First-principles data

orthorhombic CdZn4Se4S [Imm2], (100) surface; the study of adsorption in HSE06+D4 (starting from r²SCAN's structures); CO adsorption energy (HSE06+D4): -0.38 eV
orthorhombic CeVO3 [Pnma], (121) surface; r²SCAN (remark: on (121), next to Ce and V); r2SCAN final-state (FS) energy of H2 split into neighbouring adsorbates: 0.46 eV
cubic La3Al5O12 [Ia-3d], selenium interstitial defect; r²SCAN, against HSE06's band edges; donor level below the CBM: 2.80 eV; acceptor charge transition level referenced to the VBM: 3.89 eV; energy separation between the deepest defect level and the nearest band edge: 2.40 eV
beta-Mg2P2O7 [C2/m]; HSE; atomic volume: 11 Å³/atom; vs experiment: volume = 10.69 Å³/atom (diffraction)